[hybrid DFT (HSE06)] InBaP [P4/nmm]: density of states within about 0.4 eV of the Fermi energy = 0.185 states/eV per atom
[MACE-MPA-0 (machine-learned potential)] BaLa5Sb6 [C2/m], (010) surface, 20.8 Å film: surface energy = 0.9 J/m2
[vdW-DF3-opt2] B2S2O9, neutral O vacancy (V_O) (site 5 of 5) in a sheet, 52-atom supercell (remark: doubtful): electron affinity (EA) = 3.0 eV
[r²SCAN+D3(BJ)] 1T-platinum disulphide: cell volume per atom = 19 Å3/atom [experiment: volume = 18.26 Å³/atom (diffraction)]
[hybrid DFT (HSE06)] (100) Ta2TiSi2 surface [P4/mbm], 9.9 Å thick: workfunction = 4.2 eV
[DFT (r2SCAN)] GaCu2Zr5 [I4/mmm]: lattice constant a = 4.291 Å, c lattice constant = 16.35 Å, density ρ = 7.202 g/cm3, average distance from each atom to its closest neighbor = 2.879 Å, avg. distance from Ga to its 12 NNs = 3.063 Å
[DFT (PBEsol)] Zr2TiRh3 [Immm], (001) surface, 14.6 Å film: workfunction = 3.9 eV
[hybrid DFT (HSE06)] CuGdO2, thin (11-20)-oriented layer, ca. 7 Å thick, in the ordered crystal's own setting: largest local magnetic moment (spin contribution) = 6.911 μB
[DFT (PBEsol)] TaTi3C2N2 [R-3m] (remark: without LO-TO splitting): highest phonon wavenumber at q = 0 (without LO–TO splitting) = 702 cm⁻¹
[DFT (r2SCAN)] Ni2Ta3 [I4/mmm]: lattice constant a = 3.154 Å, c lattice constant = 15.13 Å, density ρ = 14.56 g/cm3, average distance from each atom to its closest neighbor = 2.641 Å, minimum atomic pair distance r_min = 2.583 Å
[MACE-MPA-0 (machine-learned potential)] Al3AgNi [P3m1], neutral Ag-on-Ni antisite defect (Ag_Ni), 45-atom simulation cell, with respect to the elemental phases: energy of formation = 1.7 eV
[DFT (PBEsol)] (11-20) Bi2SbTe surface [R-3m], 9.2 Å thick: workfunction = 4.2 eV
[OFR2] (101) Ga4Rh5Ti surface [P4/mmm], 11.5 Å thick (remark: doubtful: it includes the strain energy of another functional's geometry): surface energy = 2.2 J/m2
[DFT (PBEsol)] uranium diboride (UB2) [P6/mmm], (11-20)-oriented surface, 10.7 Å thick: computed electronic band gap = 0.0 eV [experiment: bulk UB2 (P6/mmm): band gap = 0 eV (a metal, no gap)]
[r²SCAN+D3(BJ)] Y4LaSe5 [R-3m]: enthalpy of formation = -2.1 eV/atom
[hybrid DFT (HSE06)] (001) Co3FeGe surface [Cmcm], 4.0 Å thick (remark: doubtful): degree of spin polarisation around E_F = 22.59 %
[DFT (PBEsol)] AlPtHf [P-62c], Pd substituting for Pt (Pd_Pt) (9-fold site), 1 out of 12: density of states within about 0.4 eV of the Fermi energy = 0.411 states/eV per atom
[DFT (LDA)] MnCoCa3O6 [R-3c]: largest local magnetic moment (spin contribution) = 2.551 μB
[rSCAN] WSSe [Pm], neutral W vacancy (V_W) (next to 2 S and 4 Se), 24-atom simulation cell, with respect to the elemental phases (remark: doubtful: it includes the strain energy of another functional's geometry): energy of formation = 5.1 eV
[DFT (r2SCAN)] Ag4Sn2Se5 [R-3m], (10-11) surface, 7.2 Å film: density of states within about 0.2 eV of the Fermi energy = 0.534 states/eV per atom
[DFT (r2SCAN)] Y2ScAlO6 [P21/c]: m_h* (harmonic average over directions) = 1.079 mₑ
[HLE16] Pb3O4 [Pbam], Hf substituting for Pb (site 1 of 2), 1 in 12: computed largest energy gap near the Fermi level = 1.633 eV, computed E_LUMO − E_HOMO = 1.633 eV [experiment: undoped Pb3O4 (red lead, P42/mbc): band gap = 2.14 eV]
[rVV10] TaSiTe [P4/nmm], neutral Si-on-Ta antisite defect (Si_Ta), 24-atom simulation cell, with respect to the elemental phases: energy of formation = 2.6 eV
[DFT (LDA)] YZr5N6 [C2/m], (010) surface, 9.7 Å film: density of states within about 0.2 eV of the Fermi energy = 0.350 states/eV per atom